Cu2ZnSnS4 (I-42m): calculated and measured properties

Lattice constant c
- calculated, DFT-PBE: 10.96 Å
- calculated, DFT-HSE06: 10.94 Å
- calculated, DFT-PBEsol: 10.77 Å
- calculated, DFT-r2SCAN: 10.85 Å
- experiment: 10.848 Å (kesterite, powder, X-ray diffraction)
- experiment: 10.856 Å (single crystal, single-crystal diffraction)
- experiment: 10.837 Å (powder X-ray diffraction)

Density
- calculated, DFT-HSE06: 4.52 g/cm³
- calculated, r2SCAN+rVV10: 4.66 g/cm³
- calculated, DFT-PBEsol: 4.693 g/cm³
- calculated, DFT-r2SCAN: 4.604 g/cm³
- calculated, r2SCANh: 4.6 g/cm³
- calculated, DFT-PBE: 4.46 g/cm³
- experiment: 4.54 g/cm³ (kesterite, powder, measured density, not X-ray, direct density measurement)
- experiment: 4.567 g/cm³ (kesterite, powder, X-ray density, X-ray diffraction)

Lattice constant a
- calculated, DFT-r2SCAN: 5.404 Å
- calculated, DFT-PBEsol: 5.375 Å
- calculated, DFT-PBE: 5.464 Å
- calculated, DFT-HSE06: 5.432 Å
- experiment: 5.427 Å (kesterite, powder, X-ray diffraction)
- experiment: 5.434 Å (single crystal, single-crystal diffraction)
- experiment: 5.433 Å (powder X-ray diffraction)

Lattice thermal conductivity at 300 K
- calculated, PET-OMAD-S (machine-learned potential): 10.99 W/(m K)
- calculated, Boltzmann equation in r2SCAN: 9.84 W/(m K)
- calculated, DFT-PBEsol: 13.24 W/(m K)
- calculated, PET-OMat-S (machine-learned potential): 8.41 W/(m K)
- calculated, DFT-r2SCAN: 9.805 W/(m K)
- calculated, PET-MAD-S 1.6 (machine-learned potential): 7.642 W/(m K)
- experiment: 3 W/(m K) (thermal conductivity, 300 K, measured total conductivity of a poor electrical conductor)